Calculated properties

crystal	space group	case	measured	theory	result
delta-GaSe	P6_3mc	uniaxially strained by +2% along [11-20]	GaSe (P63mc): band gap = 3.5 eV (film, 1 layer, 77 K, scanning tunnelling spectroscopy)	HSE06+D3(BJ)	theoretical smallest direct gap 1.666 eV
LaYInGa	P4mm	-	-	rSCAN	volume 27 Å³ per atom